Computed values

InGaSSe (space group P6̄m2), (0001) plane strained biaxially by +2% by PBE+D3(BJ) → cell volume per atom 25.8 Å³ per atom
Li₈WO₆ (space group R3̄) by LDA → cell volume per atom 8.2 Å³ per atom
La₂O₃ (space group P3̄m1), (101̄0) plane strained biaxially by -1.2% by PET-MAD-S 1.6 (machine-learned potential) → cell volume per atom 16.1 Å³ per atom [lab value: unstrained La2O3 (Ia-3): volume = 18.62 Å³/atom (diffraction)]
ordered Sn₀.₅Si₀.₅O₂ (space group F222), (001) plane strained biaxially by -3% by PBE+D3(BJ) → cell volume per atom 16.9 Å³ per atom